DFT results

1. BiScSe2Te (R3m): PBE+D3(BJ) theoretical smallest direct gap 0.743 eV
2. HfZr3O8 (Pmm2), -1% uniaxial strain along [010]: PBEsol energy relative to the unstrained cell 0.919 meV/atom, uniaxial stress, positive in tension -2.480 GPa
3. In6AlSb5As2 (R3m): PET-OMat-S (machine-learned potential) lowest optical phonon at the zone centre (negative if imaginary) 19.40 cm⁻¹
4. CuH (copper(I) hydride) (P63mc), biaxial ε∥ = -2%, (10-10) plane: WC theoretical band gap 0.52 eV
5. Co3Cd4 (C2/m): PBE density of states at the Fermi level 0.577 states/eV per atom, spin polarisation near the Fermi level -18.21 %, largest spin moment on one atom 1.473 μB
6. skutterudite iridium triantimonide, uniaxial [111] strain of -1.6%: r²SCAN energy relative to the unstrained cell 3.085 meV/atom, uniaxial stress, positive in tension -2.433 GPa
7. tetragonal BaTiO3 (P4mm), -3% biaxial strain in the (100) plane: revPBE hole mass (harmonic mean over directions) 1.125 m_e
8. D03 Fe3Ga, in the unit cell of Fe3Si: PBE mean distance to the nearest neighbour 2.426 Å, mean distance from the Ga site to its 8 nearest neighbours 2.426 Å
9. Fe2PdNi (P3m1), under an applied pressure of 5 GPa: EAM (force field) volume 12.1 Å³ per atom
10. Bi4Sb2Te9 (C2/m): SevenNet-0+D3(BJ) (machine-learned potential) volume 32.8 Å³ per atom
11. Hf4CP4 (I4/mmm): r²SCAN theoretical band gap 0.00 eV
12. SiO2 (Pccn), +1.6% biaxial strain in the (100) plane: PBEsol longest distance from Si to its first shell of neighbours 1.630 Å, strain normal to the (100) plane -1.479 %
13. Ti3GeO8 (P3m1), biaxial ε∥ = +1%, (11-20) plane: GFN1-xTB (tight binding) hole mass (harmonic mean over directions) 2.332 m_e, energy relative to the unstrained cell 0.664 meV/atom, mean in-plane stress, positive in tension 1.454 GPa
14. Pb3SnTi2O9 (P4mm), biaxial ε∥ = -0.5%, (001) plane: r²SCAN theoretical band gap 2.01 eV
15. Rb2KFeO3 (C2/m): PBE+U largest spin moment on one atom 4.130 μB
16. MgBrI (P3m1), uniaxial strain ∥ [11-20]: +1.6%, transverse dimensions constant: PBE+D3(BJ) mean distance to the nearest neighbour 2.764 Å, shortest distance from I to its first shell of neighbours 2.875 Å, longest distance from I to its first shell of neighbours 2.892 Å
17. SnSi2O6 (C2), at 1.5 GPa: r²SCAN lattice constant a 9.077 Å, lattice constant b 4.755 Å, lattice constant c 5.614 Å, density 3.713 g/cm³, mean distance to the nearest neighbour 1.651 Å, shortest distance from Si to its first shell of neighbours 1.610 Å
18. MnSb (manganese monoantimonide) (P63/mmc), initial space group P63/mmc: r²SCAN theoretical band gap 0.00 eV
19. orthorhombic perovskite scandium orthoaluminate: HSE06 theoretical band gap 6.66 eV
20. Sn2S3Se (Pmc21), -2% uniaxial strain along [010]: PBE+D3(BJ) lattice constant a 3.729 Å, lattice constant b 6.288 Å, lattice constant c 11.89 Å, density 4.916 g/cm³, mean distance to the nearest neighbour 2.583 Å, shortest distance from S to its first shell of neighbours 2.556 Å
21. cubic SrTiO3 (Pm-3m), -2% biaxial strain in the (111) plane: PET-OMAD-S (machine-learned potential) (remark: without LO-TO splitting) top optical phonon 570 cm⁻¹ [lab value: unstrained SrTiO3 (cubic perovskite, Pm-3m): highest zone-centre phonon = 544 cm⁻¹ (single crystal, 300 K, infrared ellipsometry)]
22. MnFe4Pt2Ni3 (Pm): r²SCAN density of states within about 0.2 eV of the Fermi level 0.630 states/eV per atom, spin polarisation near the Fermi level -52.68 %, largest spin moment on one atom 3.750 μB
23. zincblende cadmium(II) sulfide: PBE0@PBE theoretical band gap 2.75 eV [lab value: band gap = 2.42 eV (sphalerite, 298 K)]
24. CaMg2PBi (P3m1), +3.6% (11-20) biaxial strain, out-of-plane dimension fixed: LAK hole mass (harmonic mean over directions) 0.203 m_e, energy relative to the unstrained cell 20.99 meV/atom, mean in-plane stress, positive in tension 3.337 GPa
25. In3GaO6 (R3), +2.4% uniaxial strain along [0001]: PET-MAD-S 1.6 (machine-learned potential) volume 12.0 Å³ per atom
26. Pd2GeSi (Pmn21): SCAN (remark: doubtful: it includes the strain energy of another functional's geometry) energy of formation -0.56 eV per atom
27. SiGe7 (P-43m): PBE density 4.751 g/cm³, mean distance to the nearest neighbour 2.462 Å, lattice constant a 5.724 Å, mean distance from the Ge site to its 4 nearest neighbours 2.483 Å
28. NiRu (Pm-3m), at 1.5 GPa: PBEsol lattice constant a 2.873 Å, density 11.19 g/cm³, mean distance to the nearest neighbour 2.488 Å, mean distance from the Ru site to its 8 nearest neighbours 2.488 Å
29. Al6PAs3Sb2 (P3m1): PBE mean electron mass 0.14 electron masses
30. Re2O4Cl5 (P1), +1.5% (001) biaxial strain, out-of-plane dimension fixed: r²SCAN largest spin moment on one atom 0.783 μB
31. Ni8SiGe7 (Pm), +2.4% biaxial strain in the (001) plane: SevenNet-0 (machine-learned potential) volume 13.5 Å³ per atom
32. Sc2PCl (Fmmm), under an applied pressure of 9 GPa: r²SCAN volume 18.0 Å³ per atom